DFT results

Formula	Symmetry	Case	Method	Remark	Result	lab value
YCo2Zn	R3m	neutral Zn interstitial, 32-atom cell	DFT (r2SCAN)	-	maximum change in position of a host atom 2.764 angstrom	-
MgGePAs	I2₁2₁2₁	-	DFT (r2SCAN)	-	ΔH_f -0.38 eV atom⁻¹	-
PtS2	Pnnm	-	hybrid DFT (HSE06)	-	near-Fermi-level density of states (DOS, window half-width ≈ 0.4 eV) 0.203 states/eV per atom	-
RbAgBr3	I4/m	neutral Rb vacancy, 30-atom cell	mTASK	-	near-Fermi-level density of states (DOS, window half-width ≈ 0.4 eV) 0.205 states/eV per atom	-
Cs2CaCd2S4	C2/m	neutral Cu interstitial, 36-atom cell, from the pure elements	DFT-PBEsol	doubtful: it relaxed to a cell whose proportions differ from the given one's by over 8%	formation energy 1.94 eV	-
CaPd₄Ga₆	P6̄m2	-	hybrid DFT (HSE06)	-	C33 134.0 GPa; C44 37.21 GPa; polycrystalline Poisson's ratio ν (Hill average) 0.390	-
Zr2Ir3In2	R-3m	neutral Zr vacancy, 28-atom cell	r²SCAN+D3(BJ)-ATM	-	near-Fermi-level density of states (DOS, window half-width ≈ 0.4 eV) 0.400 states/eV per atom	-
SnWMoS6	Cm	sheet, 1 layer	r²SCAN+D3(BJ)	-	electron effective mass m* 0.77 m₀	-
Zr₂AgAl	I4/mmm	-	MACE-MPA-0 (machine-learned potential)	-	lowest zone-centre optic mode frequency (negative when imaginary) 118.9 1/cm	-
Ru₈SiGe₇	R3	-	DFT (r2SCAN)	-	ΔH_f -0.31 eV atom⁻¹	-
Sc₂FeRh₅B₂	P4/mbm	Zr-on-Sc substitution, substitution level 1/8	DFT (r2SCAN)	-	energy of substitution 0.44 eV	-
UPtAl	P6̄2m	neutral Pt vacancy (next to 6 Al and 3 U), supercell size: 27 atoms, reference: pure elements	DFT (LDA)	doubtful: it includes the strain energy of another functional's geometry	formation energy 3.92 eV	-
HgSe	Pmmn	(001) surface, 6.4 Å film	PBEsol+D3	-	calculated smallest valence-to-conduction band gap at the same k-point 0.207 eV	bulk HgSe (F-43m): band gap = 0.0 eV (zero-gap material)
Fr3Cu3Sb2	R-3m	-	hybrid DFT (HSE06)	-	G_H 4.87 GPa; E_Hill 13.26 GPa; C11 24.26 GPa; C12 9.11 GPa; C13 12.02 GPa; C33 32.45 GPa	-
Cs₃RbS₂	P4̄m2	-	DFT (r2SCAN)	-	cell length a 5.708 angstrom; cell length c 8.071 angstrom	-
InGa₂PSb₂ (010)	Cm	film thickness 6.4 Å	hybrid DFT (HSE06)	-	ionisation energy 5.13 eV	-
KAgSe	P4/nmm	(100) surface, 17.8 Å film	BLYP	-	E_vac − E_CBM 2.91 eV	-
Sc3Pd2NiSn3	P31m	-	DFT (r2SCAN)	-	cell length a 7.407 angstrom; cell length c 3.541 angstrom	-
Ca₂Rh₃Zn	R3̄m	Li-on-Zn substitution, substitution level 1/4	hybrid DFT (HSE06)	-	energy of substitution 0.94 eV	-
2H-CuAlO2	P63/mmc	-	hybrid DFT (HSE06)	-	cell length a 2.855 angstrom; cell length c 11.29 angstrom; D_calc 5.108 g/cm3; average nearest-neighbor distance ⟨d_NN⟩ 1.873 angstrom; smallest interatomic separation 1.861 angstrom	a = 2.863, c = 11.314 Å; CuAlO2 (delafossite, R-3m): density = 5.06 g/cm³
Hf3CoGe2	Pnma	-	DFT-PBEsol	-	bulk modulus 146 GPa	-
In₆N₃PAs₂ (101̄0)	P31m	film thickness 11.5 Å	r²SCAN+D4	-	E_surf 0.30 J m⁻²	-
Cu₅Ge	Cmmm	-	PET-MAD-S 1.6 (machine-learned potential)	-	ΔH_f 0.03 eV atom⁻¹	-
FeIr₂Pd (112̄0)	R3m	film thickness 5.4 Å	hybrid DFT (HSE06)	-	near-Fermi-level density of states (DOS, window half-width ≈ 0.2 eV) 0.509 states/eV per atom; spin polarisation in the vicinity of the Fermi level 8.18 %; largest local magnetic moment (spin contribution) 3.419 μB	-
HfSn₂S₃Se₃	R3	neutral Hf vacancy, 36-atom supercell	DFT (r2SCAN)	-	net magnetic moment of the simulation cell (spin only) 4 μB; largest local magnetic moment (spin contribution) 0.590 μB	-
TaSiP (100)	P4/nmm	film thickness 5.1 Å	DFT-PBEsol	-	near-Fermi-level density of states (DOS, window half-width ≈ 0.2 eV) 0.834 states/eV per atom	-
Y₃Ru₂Au	P4/mmm	Cd-on-Au substitution, substitution level 1/4	DFT (LDA)	doubtful: it includes the strain energy of another functional's geometry	energy of substitution 0.97 eV	-
Sn₃Ge₇Si₆	Cm	neutral Sn vacancy (site 3 of 3), 32-atom supercell	DFT (r2SCAN)	-	near-Fermi-level density of states (DOS, window half-width ≈ 0.4 eV) 0.131 states/eV per atom	-
La₂AsTe (101̄0)	R3̄m	film thickness 11.4 Å	r²SCAN+SOC	-	electron work function 3.30 eV	-
Mo₂STe₃	P6̄m2	Fe-on-Mo substitution (site 1 of 3), substitution level 1/12	r²SCAN+rVV10	-	cell length a 3.470 angstrom; cell length c 27.37 angstrom; avg. dopant–NN distance (6 neighbors) 2.551 angstrom; change in cell volume per atom 1.115 %	-
Ag5Al7	Pm	neutral Ag vacancy (site 3 of 4), 24-atom cell, Al-rich	r²SCAN+SOC	doubtful: it includes the strain energy of another functional's geometry	formation energy 0.60 eV	-
PbCdSn₂Te₄	C2/m	-	hybrid DFT (HSE06)	doubtful: the gap is so narrow that the bands may be inverted	electron effective mass m* 0.15 m₀	-